Simulation summary

Crystal	Symmetry	Functional	Largest spin moment within a sphere [μB]	experiment
CoRu₃	P6₃/mmc, hexagonal	DFT-r2SCAN	1.34	-
Fe₂Ga₄Hf₃	C2/m, monoclinic	DFT-r2SCAN	2.51	-
Cu₂FeS₄Si	I-42m, tetragonal	DFT-r2SCAN	3.23	Cu2FeS4Si (Pmn21): ordered moment 2.9 μB (for Fe, 2 K, neutron powder diffraction)
scheelite-type CsO₄Ru	-	DFT-r2SCAN	0.37	-